When GeSi3 (P2/m) (under uniaxial strain of +1% in the [100] direction) is calculated with DFT (PBE), the longest Si–X distance (X = first-shell neighbor) is 2.455 Å and the avg. transverse strain ε_T is -0.133 %.

When InAl3As3Sb (Ima2) is calculated with PBE+D3(BJ) (remark: without LO-TO splitting), the highest-frequency Γ mode without LO–TO splitting is 364 cm-1.

When Nb4TaN5 (R-3m) (at 8 GPa) is calculated with r²SCAN+rVV10, the V/N is 10.7 Å^3/atom.

In experiments on AlN (phase not stated), the band gap is 6.2 eV (298 K, second group's measurement, ±0.1 eV, optical absorption). We ran rev-vdW-DF2 on AlN (P-6m2) and found that its calculated energy band gap is 1.73 eV.

When Mg3P (Pm-3m) is calculated with DFT (PBEsol), the ΔE_f is -0.15 eV atom⁻¹.

We ran HSE06@PBE on Ga5P2As2Sb (Cm) and found that its calculated smallest valence-to-conduction band gap at the same k-point is 1.291 eV.

When TiTa2IrCo8 (Cm) (-2% biaxial strain in the (001) plane) is calculated with DFT (PBE), the V/N is 11.9 Å^3/atom.

We ran PET-MAD-S 1.6 (machine-learned potential) on Sr2NCl (R-3m) (-3% equibiaxial strain in (0001)) (remark: without LO-TO splitting) and found that its highest-frequency Γ mode without LO–TO splitting is 415 cm-1.

We ran HSE06@PBE on phenacite-type Ge3N4 (+1.5% biaxial (0001) strain at constant perpendicular cell length) and found that its calculated energy band gap is 3.19 eV.

We ran PET-OMat-S (machine-learned potential) on PbAu2S3 (Cc) (remark: without LO-TO splitting) and found that its highest-frequency Γ mode without LO–TO splitting is 330 cm-1.

When Nb2Pb3O8 (C2) is calculated with PET-OMat-S (machine-learned potential), the V/N is 17.6 Å^3/atom.

As measured, unstrained KAsF6 (R-3) has c = 7.32 Å (single crystal, single-crystal XRD). When rhombohedral KAsF6 (R-3) (under uniaxial strain of -1.5% in the [11-20] direction) is calculated with DFT (PBE), the cell length c is 7.416 Å, the density is 3.080 g/cm3, the average nearest-neighbor distance ⟨d_NN⟩ is 1.918 Å, the shortest F–neighbor distance in the first coordination shell is 1.775 Å, the longest F–X distance (X = first-shell neighbor) is 1.776 Å and the avg. transverse strain ε_T is 0.608 %.

When Ni3CoGeSi3 (Pm) (+2% biaxial (001) strain at constant perpendicular cell length) is calculated with r2SCAN meta-GGA (remark: doubtful: the average over energy may be far from the value at the Fermi level itself, and can even change the other way), the mean density of states in a window of roughly ±0.2 eV centred on E_F is 0.278 states/eV per atom.

When NiFe (P4/mmm) is measured, the volume is 11.49 Å³/atom (diffraction). When NiFe (R-3m) is calculated with SevenNet-0 (machine-learned potential), the V/N is 11.3 Å^3/atom.

We ran MACE-MPA-0 (machine-learned potential) on TiNb3O8 (Cmmm) (remark: without LO-TO splitting) and found that its highest-frequency Γ mode without LO–TO splitting is 613 cm-1.

Measurements on Ni3Pt (Cu3Au type (L1_2), ordered, Pm-3m) at ambient pressure find a saturation moment per atom of 0.38 μB (annealed, ordered; extrapolated to 0 K). We ran DFT (PBEsol) on L12 Ni3Pt (at 4 GPa) and found that its magnetization M is 0.59 μB per atom.